First-principles data

crystal	space group	system	expt.	functional	remark	result
SnReS₂Se₂	P3m1	-	-	rev-vdW-DF2	-	electronic density of states near the Fermi level (within about 0.4 eV) 0.442 states/eV per atom
Ta₂Nb₃C₂N₃	Amm2	(001) in-plane biaxial strain of +3.6%	-	rev-vdW-DF2	-	electronic density of states near the Fermi level (within about 0.2 eV) 0.523 states/eV per atom
ZrGeSi₂O₈	Cmm2	-	-	AM05	-	calculated Eg 2.08 eV
ε-Ag₃Sn	Pmmn	(001) in-plane biaxial strain of +1.5%	unstrained Ag3Sn (Pmmn): volume 18.49 Å³/atom (diffraction)	PET-OMAD-S (machine-learned potential)	-	mean atomic volume 18.3 A^3/atom
magnesium metasilicate	R3c	-3% [0001] uniaxial strain	unstrained MgSiO3 (Pbca): volume 10.42 Å³/atom (diffraction)	rigid-ion Morse (force field)	-	mean atomic volume 8.7 A^3/atom
In₂GaAl₂Sb₅	Cm	(001) in-plane biaxial strain of -4.5%	-	vdW-DF2	-	mean atomic volume 33.9 A^3/atom
RuCoPtSi6	Imm2	+1% biaxial strain in the (100) plane	-	GGA-PBE	-	longest Ru–X distance (X = first-shell neighbor) 2.474 Å; perpendicular strain ε⊥ along the (100) normal -1.344 %
Pb₃SeTe₂	P3̄m1	-	-	GGA-PBEsol	-	single-crystal elastic constant C33 67.62 GPa; single-crystal elastic constant C44 46.09 GPa; Hill-averaged Poisson ratio 0.254; speed of sound (longitudinal, polycrystalline) 3.191 km s⁻¹; transverse elastic wave velocity in the polycrystal 1.831 km s⁻¹; Debye temperature derived from elastic moduli 191.4 K
SrSnS₂	P2₁/c	-	-	DFT-LDA	-	average Sr-site bond length (6 nearest neighbors) 2.956 Å
L12 FeNi₃	Pm3̄m	-	-	GGA-PBE	doubtful	average vF 3.164 10⁵ m/s
ordered Cd₀.₅Hg₀.₅Se	P4̄m2	(001) in-plane biaxial strain of +1%	-	Stillinger-Weber (force field)	-	mean atomic volume 28.2 A^3/atom
3R-molybdenum(IV) selenide	-	(0001) in-plane biaxial strain of -1.5%	MoSe2 (P63/mmc): hole mass 0.6 m_e (monolayer, 80 K, micro-ARPES)	GFN1-xTB (tight binding)	doubtful: it relaxed to a cell whose proportions differ from the given one's by over 8%	hole effective mass (harmonic mean over directions) 1.471 m0; strain energy Es 4.466 meV atom⁻¹; direction-averaged in-plane stress σip (positive for tension) -2.436 GPa
RbCuVF₅	Imma	-	-	PBE+U	-	mean atomic volume 16.3 A^3/atom
skutterudite iridium triantimonide	-	-2.4% [111] uniaxial strain	unstrained IrSb3 (Im-3): volume 24.76 Å³/atom (diffraction)	SevenNet-0 (machine-learned potential)	-	mean atomic volume 25.8 A^3/atom
Mg₂Cd₂S₃Se	Cmmm	under biaxial strain of +2% in the (010) plane, other dimensions fixed	-	PBEsol+D3(BJ)	-	frequency of the lowest Γ-point optical mode (negative values denote imaginary frequencies) -75.69 cm⁻¹
HfZrNb₂O₈	P2/m	-	-	GGA-PBE	-	mean atomic volume 10.8 A^3/atom
ordered WS₁.₇₅Se₀.₂₅	P3m1	+1.6% [11̄00] uniaxial strain	-	PBE+D3(BJ)	-	strain energy Es 3.037 meV atom⁻¹; axial stress under uniaxial loading (tensile positive) 3.587 GPa
Zn₆S₂Se₃Te	P3m1	-	-	PET-OMAD-S+D3(BJ) (machine-learned potential)	-	GH 28.17 GPa; Young's modulus E in the Hill approximation 74.28 GPa; single-crystal elastic constant C11 106.7 GPa; single-crystal elastic constant C12 53.01 GPa; single-crystal elastic constant C13 42.03 GPa; single-crystal elastic constant C33 126.2 GPa
BaSrNb2O6	P4/mmm	-	-	GGA-PBE	-	mean atomic volume 13.7 A^3/atom
indium(II) sulfide	-	sheet, in-plane uniaxial ε = +1.6%, ⊥ shortest lattice translation	-	PBEsol+D3(BJ)	-	electron effective mass 0.23 m0
InGaPSb	R3m	lattice fixed to that of InGaAsSb	-	MACE-MPA-0 (machine-learned potential)	-	frequency of the lowest Γ-point optical mode (negative values denote imaginary frequencies) 51.60 cm⁻¹
cubic calcium zirconium oxide	-	-	-	MACE-MPA-0 (machine-learned potential)	without LO-TO splitting	ω_max(Γ) 597 cm⁻¹
Sn2Si3Ge5	R3m	-	-	PET-OMAD-S (machine-learned potential)	-	formation energy per atom 0.07 eV/atom
Cd2SSe	R3m	-2% biaxial strain in the (0001) plane	-	GGA-PBEsol	-	a-axis lattice constant 4.128 Å; c-axis length 21.05 Å; mass density 5.386 g/cm3; avg. NN distance rNN 2.538 Å; shortest Cd–X distance (X in the first shell) 2.512 Å; longest Cd–X distance (X = first-shell neighbor) 2.626 Å